ZnSe was studied in PBE, where its lattice constant a equals 5.737 Å, its D_calc equals 5.078 g/cm³, its nearest-neighbor distance averaged over all atoms equals 2.484 Å, its minimum first-shell distance around Se equals 2.484 Å and its maximum first-shell bond length around selenium equals 2.484 Å. Experiment gives it a = 5.667 Å (cubic) and a density of 5.261 g/cm³ (zincblende).
Within LDA, NaLaTi2O6 (space group I-42m) (remark: doubtful) is found to have a m_h* (harmonic average over directions) of 1.994 m₀.
Pb2MgMoO6 (space group I4/m) (-2% biaxial strain parallel to (001)) was studied in PBE, where its lattice constant a equals 5.533 Å, its c-axis length equals 8.295 Å, its D_calc equals 8.247 g/cm³, its nearest-neighbor distance averaged over all atoms equals 2.083 Å, its minimum first-shell distance around Mo equals 1.920 Å and its maximum first-shell bond length around molybdenum equals 1.968 Å.
Mn20Al3B6 (space group Fm-3m) was studied in PBE, where its highest spin magnetic moment among all atomic sites equals 1.240 Bohr magnetons.
Sn3TiS5Se3 (space group P3m1) was studied in HSEsol, where its calculated direct band gap equals 1.081 eV.
HfZrSi2O8 (space group I-4m2) (-1.2% uniaxial strain parallel to [100]) was studied in PBE, where its E_strain equals 1.907 meV per atom and its stress along the uniaxial loading direction (positive for tension) equals -4.312 GPa.
Within GW (G₀W₀@PBE), H4NF (space group P63mc) (+1% biaxial strain parallel to (0001)) is found to have a calculated direct band gap of 10.04 eV.
Y3Si6N11 (space group P4bm) (-0.5% biaxial strain parallel to (001)) was studied in PBEsol, where its calculated direct band gap equals 3.039 eV.
Within PBE, CdZn2SSe2 (space group Cm) (-0.5% uniaxial strain parallel to [100]) is found to have a lattice constant a of 13.50 Å, a lattice constant b of 4.067 Å, a c-axis length of 5.805 Å, a D_calc of 4.977 g/cm³, a nearest-neighbor distance averaged over all atoms of 2.438 Å and a minimum first-shell distance around Cd of 2.564 Å.
rock-salt NaBr (space group Fm-3m) (under 6 GPa) was studied in r2SCAN, where its lattice constant a equals 5.597 Å, its D_calc equals 3.899 g/cm³, its nearest-neighbor distance averaged over all atoms equals 2.798 Å, its minimum first-shell distance around Br equals 2.798 Å, its maximum first-shell bond length around bromine equals 2.798 Å and its volume change equals -16.02 %. In the lab, NaBr (NaCl structure, Fm-3m) at ambient pressure shows a = 5.977 Å (299 K). In the lab, NaBr (cubic, Fm-3m) at ambient pressure shows a density of 3.2 g/cm³ (298 K).
Ga2AsBi (space group P-4m2) was studied in r2SCAN, where its calculated band gap E_g equals 0.00 eV.
Within PBEsol, ordered Cd0.2Zn0.8S (space group R3m) (-1% uniaxial strain parallel to [0001]) is found to have a volume per atom of 20.2 Å³ per atom.
Within HSE06@PBE, AgInAsCl (space group I212121) (-1% biaxial strain parallel to (001)) (remark: doubtful: the step to a band edge, which was taken from another method's bands, may not hold here) is found to have a calculated direct band gap of 1.178 eV.
Cd3HgZn2Se6 (space group P3m1) (+1.5% biaxial strain in the (0001) plane, other dimensions held) was studied in HSE06@PBE, where its calculated direct band gap equals 0.878 eV.
A nanosheet of Hf2Ti2S4TeSe3 (uniaxial strain ε_xx = -0.75%, x ∥ shortest lattice vector) was studied in PBEsol, where its calculated band gap E_g equals 0.00 eV.
SnCSi (space group C2/m) was studied in PET-OMat-S (machine-learned potential) (remark: without LO-TO splitting), where its top zone-centre optical mode equals 946 1/cm.
IrPt2NiSi4 (space group Pm) was studied in MACE-MPA-0 (machine-learned potential) (remark: without LO-TO splitting), where its top zone-centre optical mode equals 410 1/cm.
Sr2H2ClBr (space group P4mm) (under 4 GPa) was studied in PBEsol, where its calculated direct band gap equals 3.352 eV.
Within MACE-MPA-0 (machine-learned potential), PbTiO3 (space group R3m) (-1% uniaxial strain parallel to [0001]) is found to have a volume per atom of 12.9 Å³ per atom. In the lab, unstrained PbTiO3 (P4mm) shows a volume of 12.68 Å³/atom (298 K, diffraction).
Pb2HfSnO6 (space group P4mm) (in the Pb2TiSnO6 lattice) was studied in RPBE, where its average electron effective mass equals 0.33 m₀.
SnSi6C7 (space group R3m) (+3% biaxial strain in the (0001) plane, other dimensions held) was studied in PET-OMat-S (machine-learned potential), where its E_strain equals 28.91 meV per atom and its mean in-plane normal stress in the tension-positive convention equals 12.82 GPa.
BaPbHf2O6 (space group P4/mmm) (at 10 GPa) was studied in rSCAN, where its average electron effective mass equals 0.80 m₀.
Within HSE06, Al6P2As3Sb (space group Cm) (+1.6% uniaxial strain parallel to [001]) is found to have a calculated band gap E_g of 2.08 eV.
Si2C3 (space group I-4m2) (-2.4% uniaxial strain parallel to [001]) was studied in r2SCAN, where its lattice constant a equals 2.990 Å, its c-axis length equals 20.80 Å, its D_calc equals 3.292 g/cm³, its nearest-neighbor distance averaged over all atoms equals 1.810 Å, its minimum first-shell distance around Si equals 1.843 Å and its maximum first-shell bond length around silicon equals 1.848 Å.